In the lab, MoS2 (R3m) shows a volume of 17.61 Å³/atom (diffraction). With r2SCAN+D3(BJ), we obtain for rhombohedral MoS2 a volume of 17.8 Å³ per atom. Calculations on Cu2CdGeSeTe3 (Cm) with SG4 yield a volume of 26.5 Å³ per atom.